DFT results

r2SCAN+SOC gives a neutral missing Nb atom (VNb) in NbW$_4$Mo$_5$ (P4/mmm, tetragonal) (40-atom cell, from the pure elements) (remark: doubtful: it includes the strain energy of another functional's geometry) a formation energy of 4.47 eV. HSE12 gives a 2D slab of AgBSe$_2$ a calculated widest gap near the Fermi level of 2.571 eV and a calculated gap between filled and empty levels of 2.571 eV. r2SCAN predicts that the (100) rutile GeO$_2$ surface (P4$_2$/mnm, tetragonal) (4.4 Å film) has a calculated band gap of 3.25 eV. Experiment gives bulk GeO2 (rutile, P42/mnm) a band gap of 4.68 eV (10 K, optical absorption). r2SCAN+D3(BJ) predicts that the (10-10) surface of YZrP2 (R-3m) (8.8 Å film) has a surface energy of 2.22 J/m2. HSE06 predicts that the (001) surface of Ca2MgO3 (Immm) (9.8 Å film) has a surface energy of 1.50 J/m2. SevenNet-0 (machine-learned potential) gives Co$_3$PdNi (Cmcm, orthorhombic) a volume of 11.9 Å³/atom. sX-LDA gives the (100) surface of Cd2ZnS2Te (Imm2) (4.1 Å film) an ionization energy of 6.09 eV. PBEsol predicts that Te-site I (ITe) (next to 6 Li and 3 Na) in NaLiTe (P-62m, hexagonal) (1 in 9) (remark: doubtful) has a net spin moment of the cell of 0.164 μB and a largest spin moment on one atom of 0.003 μB.